{"formula": "orthorhombic Pb₂PtO₆", "sg": "Pnnm", "xc": "r²SCAN", "energy of formation [eV per atom]": -0.87}
{"formula": "ScHfN2", "sg": "R-3m", "xc": "r²SCAN", "elongation of the equilibrium shape": 1, "flatness of the equilibrium shape": 1, "share of the equilibrium shape on its main form of face [%]": 100, "mean surface energy of the equilibrium shape [J/m²]": 1.554, "formation energy of a 5 nm particle [eV per atom]": -1.945, "sphericity of the equilibrium shape": 0.81}
{"formula": "orthorhombic BeGeN₂", "sg": "Pna2₁", "xc": "HSE", "calculated least direct gap [eV]": 5.10, "density [g/cm³]": 4.99, "energy above competing phases [meV/atom]": -150, "measured": "BeGeN2 (Pmc21): band gap = 4.9 eV (powder, diffuse reflectance)"}
{"formula": "orthorhombic La₃Pd₄P₄", "sg": "Immm", "case": "(114) face, slab: large", "xc": "r²SCAN", "adsorption energy of H by r2SCAN [eV]": -0.66, "adsorption energy of S by r2SCAN [eV]": -2.353, "adsorption energy of H less that of S by r2SCAN [eV]": 1.69}
{"formula": "Ca2Ni12As7", "sg": "P-6", "xc": "r²SCAN", "volume [Å³ per atom]": 13.6}
{"formula": "tetragonal TlGaTe₂", "sg": "I4/mcm", "xc": "r²SCAN", "shear modulus [GPa]": 14, "Young's modulus [GPa]": 36}
{"formula": "BaAu2S2", "sg": "I41/amd", "xc": "r2SCAN+rVV10", "volume [Å³ per atom]": 26.4, "measured": "volume = 26.10 Å³/atom (293 K, diffraction)"}
{"formula": "hexagonal Lu₂Ir₃Al", "sg": "P6₃/mmc", "xc": "r2SCAN, from the Fermi surface", "mean plasma frequency [eV]": 2.88}
{"formula": "tetragonal La₂GeS", "sg": "I4₁/amd", "case": "(100) face", "xc": "r²SCAN", "remark": "on (100), next to Ge and La", "barrier to splitting gaseous H2 in r2SCAN [eV]": 0.265, "barrier to splitting adsorbed H2 in r2SCAN [eV]": 0.41, "energy of H2's fragments side by side in r2SCAN [eV]": -0.14}
{"formula": "tetragonal Ca₇SnSb₂O₂", "sg": "I4mm", "case": "(001) face", "xc": "r²SCAN", "surface energy [J/m²]": 0.59}
{"formula": "rhombohedral K₂AuZn", "sg": "R3m", "xc": "r2SCAN+rVV10", "net moment [μB per atom]": 0.00}
{"formula": "triclinic Pd₈RhSe₁₅", "sg": "P1", "xc": "r2SCAN+rVV10", "net moment [μB per atom]": 0.00}